| Crystal | Symmetry | System | Theory | Volume per atom [Å³/atom] | measured |
|---|---|---|---|---|---|
| Be₈Si₈Sb₁₅N | C2 | - | HSE06 | 22.9 | - |
| AgBe16Sn15As32 | P-4 | - | r2SCAN | 22.1 | - |
| CsTlO₂ | P6₃/mmc | - | vdW-DF-cx | 18.0 | - |
| Mn₄Fe₃Al | R3̄m | - | r2SCAN | 12.7 | - |
| Y₆Bi₁₇VO₃₆ | P1 | spin-unpolarized | r2SCAN | 16.8 | - |
| Ac₃Mg₂Au₃In | Amm2 | - | r2SCAN | 27.4 | - |
| Ba₈ZrTi₇O₂₄ | I4mm | - | r²SCAN+rVV10 | 13.0 | - |
| α-BiB3O6 | C2 | - | r2SCAN | 11.4 | volume 11.13 Å³/atom (diffraction) |
| Lu₃Rh₂Cd | P4/mmm | - | r²SCAN+rVV10 | 20.1 | - |
| Sc₄TaN₅ | Immm | - | r²SCAN+rVV10 | 11.0 | - |
| BaSrNiWO₆ | F4̄3m | - | r²SCAN+U+rVV10 | 12.7 | - |
| Ag₄Sb₂O₅ | Pnna | - | HSE06 | 17.4 | - |
| TiPt₂Cu | P4/mmm | - | r²SCAN+rVV10 | 14.2 | - |
| ZnInAsTe | R3m | - | r²SCAN+rVV10 | 28.2 | - |
| Nb₃W₅ | Im3̄m | - | r2SCAN | 16.5 | - |
| RbAg₂SbS₄ | P3₂21 | - | r²SCAN+rVV10 | 26.2 | volume 26.49 Å³/atom (diffraction) |
| SmCuCd | P6̄2m | - | r2SCAN | 21.5 | - |
| Ba₃ZnO₄ | Pnma | - | r²SCAN+rVV10 | 17.5 | - |
| LiAg₃Au₃ | P6₃/m | - | r2SCAN | 17.0 | - |
| AgCdGaS₃ | Cm | - | r²SCAN+rVV10 | 22.5 | - |
| CaMg8Hg15Cd8S32 | I-4 | - | HSEsol | 24.4 | - |
| Na₂AuSb | Cmcm | - | r²SCAN+rVV10 | 25.1 | volume 25.62 Å³/atom (diffraction) |
| GeNb₃Te₆ | Pnma | - | r²SCAN+D4 | 26.9 | - |
| La₂Pt₂Bi | P4/mbm | - | r2SCAN | 25.5 | - |
| CdZn₁₅Nb₈N₂₄ | P1 | - | r²SCANh | 12.7 | - |
| Er₃GeN₂ | P6₃/mmc | - | r2SCAN | 16.8 | - |
| RhZr7Ge8O32 | P1 | - | r2SCAN | 10.4 | - |
| 2H-YCuO₂ | - | - | r2SCAN | 15.3 | - |
| CsBi₂Br₇ | P1̄ | - | r²SCAN+rVV10 | 35.8 | - |
| In4SeS5 | Pmmn | - | r2SCAN | 24.8 | - |
| Zn4Cr3Sb(P2O7)4 | P1 | - | r²SCAN+U | 11.5 | - |
| GeSi₂O₆ | C2/c | - | PBEsol | 14.3 | - |